How well do first-principles methods describe Nb2SnC MAX phase (P63/mmc)?

Lattice constant a
- measured: 3.241 Å
- measured: 3.2 Å
- measured: 3.238 Å (powder, X-ray diffraction)
- measured: 3.24 Å (MAX phase)
- calculated, r²SCAN0: 3.246 Å
- calculated, BEEF-vdW: 3.268 Å
- calculated, rev-vdW-DF2: 3.258 Å
- calculated, SCAN: 3.266 Å
- calculated, PBE0: 3.245 Å
- calculated, optB88-vdW: 3.282 Å
- calculated, DFT-PBEsol: 3.231 Å
- calculated, HSE06+D3: 3.195 Å
- calculated, DFT (LDA): 3.213 Å
- calculated, DFT-HSE06: 3.246 Å
- calculated, OFR2: 3.261 Å
- calculated, vdW-DF3-opt2: 3.255 Å
- calculated, DFT-PBE: 3.265 Å
- calculated, AM05: 3.223 Å